C15H23NO5 (P1): calculated and measured properties

Volume: calculated: r2SCAN+rVV10 8.2 Å³/atom | experiment: 8.69 Å³/atom (120 K, diffraction)